| Formula | Symmetry | Case | Functional | Result | measured |
|---|---|---|---|---|---|
| trigonal Mo₂VSn₂S₁₀ | P-3m1 | - | rVV10 | lattice parameter a 3.492 angstrom; lattice constant c 28.99 angstrom; ρ 4.344 g/cm3; avg. NN distance rNN 2.503 angstrom | - |
| triclinic WCuO₄ | - | ε_[001] = +3%, uniaxial | r2SCAN | lattice parameter a 4.682 angstrom; lattice constant b 4.867 angstrom; lattice constant c 6.053 angstrom; ρ 7.603 g/cm3; avg. NN distance rNN 1.851 angstrom; smallest first-neighbour distance of copper 1.905 angstrom | WCuO4 (P-1): a = 4.71, b = 5.845, c = 4.888 Å (on the paper's own axes); unstrained WCuO4 (distorted wolframite, P-1): density 7.79 g/cm³ (single crystal, X-ray density, X-ray diffraction) |
| rhombohedral ordered In₀.₂Al₀.₈P₀.₈Sb₀.₂ | R3m | - | r2SCAN | lattice parameter a 4.026 angstrom; lattice constant c 49.40 angstrom; ρ 3.365 g/cm3; avg. NN distance rNN 2.400 angstrom | - |
| tetragonal Ni₃Ir₅ | I-4m2 | (001) plane strained biaxially by -1.6% | r2SCAN | lattice parameter a 3.652 angstrom; lattice constant c 15.32 angstrom; ρ 18.48 g/cm3; avg. NN distance rNN 2.584 angstrom; smallest first-neighbour distance of nickel 2.582 angstrom; longest Ni bond length in the first coordination shell 2.701 angstrom | - |
| WMo3CrC5 | Amm2 | - | r2SCAN | lattice parameter a 2.795 angstrom; lattice constant b 2.883 angstrom; lattice constant c 24.83 angstrom; ρ 9.689 g/cm3; avg. NN distance rNN 2.157 angstrom | - |
| orthorhombic PdFe₃Ir₃ | Cmcm | - | r2SCAN | lattice parameter a 3.866 angstrom; lattice constant b 25.43 angstrom; lattice constant c 3.879 angstrom; ρ 14.81 g/cm3; avg. NN distance rNN 2.573 angstrom; smallest first-neighbour distance of palladium 2.600 angstrom | - |
| Zr3Te2 | I4/mmm | +3% biaxial strain in the (001) plane | r²SCAN+D3(BJ) | lattice parameter a 3.859 angstrom; lattice constant c 17.71 angstrom; ρ 6.658 g/cm3; avg. NN distance rNN 2.975 angstrom; smallest first-neighbour distance of tellurium 2.967 angstrom; longest Te bond length in the first coordination shell 2.985 angstrom | - |
| hexagonal WC | P-6m2 | ε_[11-20] = +3%, uniaxial | r2SCAN | lattice parameter a 2.914 angstrom; lattice constant c 2.826 angstrom; ρ 15.36 g/cm3; avg. NN distance rNN 2.193 angstrom; smallest first-neighbour distance of carbon 2.193 angstrom; longest C bond length in the first coordination shell 2.218 angstrom | unstrained WC (hexagonal, P-6m2): a = 2.907, c = 2.837 Å, density 15630 kg/m³, or 15.63 g/cm³ |